[PBE] Ag2Cs5F8 in No. 71: density = 3.98 g/cm^3, decomposition energy (negative if stable) = 47 meV per atom, E_coh per atom = 3.32 eV atom⁻¹
[PBE] UNb5B4 in P4/m: calculated band-gap energy = 0.0 eV
[r²SCAN+rVV10] CsAuI2Br in I4/mmm: total magnetic moment per atom = 0.0 μB per atom
[r²SCAN] AlMgSc in No. 189: E_form = -0.2 eV atom⁻¹
[DD-r²SCANH] AlC4NSi4 in No. 160: minimum direct energy gap less the fundamental gap with the dielectric-dependent hybrid DD-r²SCANH = 1.42 eV
[PBE] tellurium in No. 65: E_form = 0.1 eV atom⁻¹ [experiment: Te (amorphous): formation enthalpy 2.7 kcal/mol (298 K, relative to crystalline Te)]
[PBE] zinc pyrosulfate in No. 5: E_form = -1.3 eV atom⁻¹
[r²SCAN] BeH6Li2V in No. 4: mean atomic volume = 8 A^3/atom
[HSE06] Rb2ScSmTe4 in No. 166 (remark: 4f levels left out): calculated band-gap energy = 1.7 eV
[r²SCAN] RbSrThF7 in P21/m: calculated direct band gap = 6.68 eV
[r²SCAN] Ba3Si8 in No. 155: density = 3.61 g/cm^3, decomposition energy (negative if stable) = 196 meV per atom, E_coh per atom = 4.13 eV atom⁻¹, total density of states (TDOS) at EF = 0.56 per eV per atom
[r²SCAN+rVV10] strontium indium oxide in No. 227: modulus of rigidity (G) = 29 GPa, Young's modulus of elasticity = 82 GPa
[HSEsol] CuB2PS6 in C2: calculated band-gap energy = 2.1 eV
[r²SCAN+U] MnO6Si2Zn in No. 15: current spin polarization along the optimal direction = 0.0 %, largest altermagnetic band splitting = 0.00 eV, average altermagnetic (AM) splitting of opposite-spin bands = 0.000 eV
[r²SCAN] Cl3KTi in No. 62: calculated band-gap energy = 0.9 eV
[r²SCAN+rVV10] Ca3H2Sn in No. 63: mean atomic volume = 22 A^3/atom [experiment: volume 21.93 Å³/atom (296 K, diffraction)]
[r²SCAN+U] MnFeSiO4 in Pnma: calculated band-gap energy = 2.4 eV
[G0W0 with the Wannier-Mott model (from r²SCAN)] AlLiS4Zn2 in No. 121: energy of the lowest-lying direct excitonic state at the G₀W₀+BSE level = 4.64 eV
[r²SCAN] Lu3Au2Al4 in P-62m: calculated band-gap energy = 0.0 eV
[r²SCAN] orthorhombic NiSiTi: density = 5.75 g/cm^3, decomposition energy (negative if stable) = -81 meV per atom, E_coh per atom = 5.54 eV atom⁻¹, total density of states (TDOS) at EF = 0.12 per eV per atom
[r²SCAN] LiYAu2As2 in P-3m1, no spin: density = 8.92 g/cm^3, E_coh per atom = 3.82 eV atom⁻¹, total density of states (TDOS) at EF = 0.064 per eV per atom
[PBE] BeN2Zr in No. 14: calculated direct band gap = 2.37 eV
[r²SCAN] Fe2Co2RhIr3 in P4/mmm: total magnetic moment per atom = 1.9 μB per atom
[G0W0@HSE06] MgCrF6 in R-3: smallest direct QP gap between same-spin bands from one-shot GW on HSE06 = 5.32 eV, exchange splitting of the conduction band minimum from G0W0 on top of HSE06 = 1.24 eV, HSE06+G0W0 band gap = 5.17 eV, splitting between majority- and minority-spin valence band edges in HSE06-based G0W0 = 1.73 eV